## ZrSiS (P4/nmm), O substituting for S, 1 in 8
r2SCAN results
lattice constant a: 3.506 Å
cell parameter along the c axis: 8.161 Å
⟨d⟩ from the doped site to its 5 NNs: 2.572 Å
ΔV/V (per-atom volumes): -2.267 %

## trigonal As2GaIn2Sb (P3m1)
PBE results
lattice constant a: 4.378 Å
cell parameter along the c axis: 10.71 Å

## tetragonal spinel LiZnNbO4 (P4322)
PBEsol results
lattice constant a: 6.063 Å
cell parameter along the c axis: 8.347 Å
experimental value: a = 6.098 Å (tetragonally distorted spinel)

## GaAlP2 (R3m), C substituting for P (next to 1 Al and 3 Ga), 1 in 14
PBEsol results
lattice constant a: 3.803 Å
cell parameter along the c axis: 18.76 Å
⟨d⟩ from the doped site to its 4 NNs: 2.009 Å
ΔV/V (per-atom volumes): -3.531 %

## CdZnSSe (P3m1), Al substituting for Zn (site 3 of 3), 1 in 9
PBEsol results
lattice constant a: 4.031 Å
cell parameter along the c axis: 20.25 Å
⟨d⟩ from the doped site to its 4 NNs: 2.364 Å
ΔV/V (per-atom volumes): 0.835 %

## trigonal Pt-Cu-Al compound PtCuAl3 (P3m1), Ag_Pt defect, under +2% of biaxial strain in the (0001) plane, 1 in 9
PBE results
lattice constant a: 4.325 Å
cell parameter along the c axis: 5.047 Å
⟨d⟩ from the doped site to its 11 NNs: 2.746 Å
ΔV/V (per-atom volumes): 0.219 %

## Cd4S3Se (P3m1), Au substituting for Cd (site 4 of 4), 25% Au
PBEsol results
lattice constant a: 4.108 Å

## rhombohedral NbRe3S4Te4 (R3m)
PBEsol results
lattice constant a: 7.023 Å
cell parameter along the c axis: 18.25 Å

## orthorhombic Al3As2InSb2 (Pmm2)
PBE results
lattice constant a: 4.312 Å
b-axis lattice constant: 8.588 Å
cell parameter along the c axis: 6.083 Å
density: 4.343 g cm⁻³
avg. NN distance r_NN: 2.584 Å
mean nearest-neighbour (NN) distance of arsenic for a coordination number of 4: 2.576 Å

## monoclinic AsGa3InPSb2 (Cm)
PBEsol results
lattice constant a: 13.93 Å
b-axis lattice constant: 4.197 Å
cell parameter along the c axis: 7.264 Å
density: 5.343 g cm⁻³
avg. NN distance r_NN: 2.484 Å
conventional-cell β: 99.89 °

## pyrite-type copper diselenide, S_Se defect, 12.5% S
PBE results
lattice constant a: 6.135 Å
⟨d⟩ from the doped site to its 4 NNs: 2.435 Å

## In2AlP2As (P3m1), C substituting for P (next to 1 Al and 3 In), 1 in 8
PBE results
lattice constant a: 4.100 Å
cell parameter along the c axis: 10.06 Å
⟨d⟩ from the doped site to its 4 NNs: 2.175 Å
ΔV/V (per-atom volumes): -3.737 %

## Al4Ga2Se3Te3, 2D sheet
PBE results
lattice constant a: 6.865 Å
distance between the outermost atomic planes: 4.967 Å

## tetragonal CaLa2S4 (calcium lanthanum sulphide) (I-42d)
r2SCAN results
lattice constant a: 8.685 Å
cell parameter along the c axis: 8.742 Å

## rhombohedral lead mercury sulfide (PbHgS2) (R3m), As_S defect (3-fold site), 25% As
r²SCAN+rVV10 results
lattice constant a: 4.026 Å
cell parameter along the c axis: 23.10 Å
⟨d⟩ from the doped site to its 3 NNs: 2.664 Å
ΔV/V (per-atom volumes): 0.711 %

## orthorhombic As3B2Ga (Cmc21)
PBEsol results
lattice constant a: 10.71 Å
b-axis lattice constant: 6.190 Å
cell parameter along the c axis: 5.869 Å
density: 5.395 g cm⁻³
avg. NN distance r_NN: 2.139 Å
closest atom–atom distance: 2.083 Å

## LuGaAl2O6 (R3)
PBE results
lattice constant a: 5.065 Å
cell parameter along the c axis: 13.78 Å

## pyrite-type zinc diselenide (Pa-3)
PBEsol results
lattice constant a: 6.237 Å
experimental value: a = 6.293 Å

## rhombohedral AsB2Sb (R3m)
PBEsol results
lattice constant a: 3.546 Å
cell parameter along the c axis: 17.41 Å

## In4PAs3 (Amm2)
PBEsol results
lattice constant a: 4.271 Å
b-axis lattice constant: 8.546 Å
cell parameter along the c axis: 12.07 Å
density: 5.392 g cm⁻³
avg. NN distance r_NN: 2.595 Å
mean nearest-neighbour (NN) distance of indium for a coordination number of 4: 2.615 Å

## HgTe (P3221), Ag substituting for Hg, 1 in 12
PBE results
lattice constant a: 4.683 Å
cell parameter along the c axis: 10.35 Å
⟨d⟩ from the doped site to its 2 NNs: 2.759 Å
ΔV/V (per-atom volumes): -3.929 %

## WMo2S3Se3 (Cm), Sb substituting for Se (next to 3 Mo), 1 in 9
PBE+D3(BJ) results
lattice constant a: 12.38 Å
b-axis lattice constant: 3.238 Å
cell parameter along the c axis: 9.665 Å
⟨d⟩ from the doped site to its 3 NNs: 2.733 Å
ΔV/V (per-atom volumes): 0.316 %

## scheelite strontium tungsten oxide (I41/a)
r2SCAN results
lattice constant a: 5.446 Å
cell parameter along the c axis: 11.94 Å
experimental value: a = 5.4 Å (tetragonal)

## cubic gallium monophosphide, Te_P defect, 1 in 16
PBE results
lattice constant a: 5.560 Å
⟨d⟩ from the doped site to its 4 NNs: 2.692 Å
ΔV/V (per-atom volumes): 3.248 %

## Ba2CoO4 (Pnma)
r2SCAN results
remark: not the ground state
lattice constant a: 7.632 Å
b-axis lattice constant: 5.874 Å
cell parameter along the c axis: 10.49 Å
experimental value: a = 7.65, b = 5.85, c = 10.337 Å (diffraction, on the paper's own axes)

## orthorhombic ordered W0.75Mo0.25S2 (Imm2), Sb_Mo defect, 1 in 4
PBE+D3(BJ) results
lattice constant a: 3.192 Å
b-axis lattice constant: 24.12 Å
cell parameter along the c axis: 5.531 Å
⟨d⟩ from the doped site to its 6 NNs: 2.546 Å
ΔV/V (per-atom volumes): 1.933 %

## TaNbW2 (P2/m), Zr substituting for Nb, 25% Zr
PBE results
lattice constant a: 2.814 Å
b-axis lattice constant: 4.587 Å
cell parameter along the c axis: 5.397 Å
⟨d⟩ from the doped site to its 8 NNs: 2.843 Å
ΔV/V (per-atom volumes): 1.141 %

## hexagonal Re (rhenium) (P63/mmc)
PBE results
lattice constant a: 2.775 Å
cell parameter along the c axis: 8.952 Å

## beta-indium(II) selenide (P63/mmc), S_Se defect, 1 in 16
PBE+D3(BJ) results
lattice constant a: 4.008 Å
cell parameter along the c axis: 16.79 Å
⟨d⟩ from the doped site to its 3 NNs: 2.551 Å
ΔV/V (per-atom volumes): -0.650 %

## cubic Li-Au-Ga compound Li2AuGa (F-43m), Mn_Li defect (next to 4 Ga and 4 Li), 1 in 16
PBEsol results
lattice constant a: 6.162 Å
⟨d⟩ from the doped site to its 8 NNs: 2.681 Å
ΔV/V (per-atom volumes): -0.489 %

## orthorhombic scandium gallium nitride (Sc6GaN7) (Immm), Zr_Sc defect (site 2 of 3), 16.7% Zr
PBEsol results
lattice constant a: 3.152 Å
b-axis lattice constant: 4.467 Å
cell parameter along the c axis: 22.00 Å
⟨d⟩ from the doped site to its 6 NNs: 2.234 Å
ΔV/V (per-atom volumes): 0.805 %

## hexagonal Be2BrN2Y (P-6m2)
r2SCAN results
lattice constant a: 3.154 Å
cell parameter along the c axis: 8.719 Å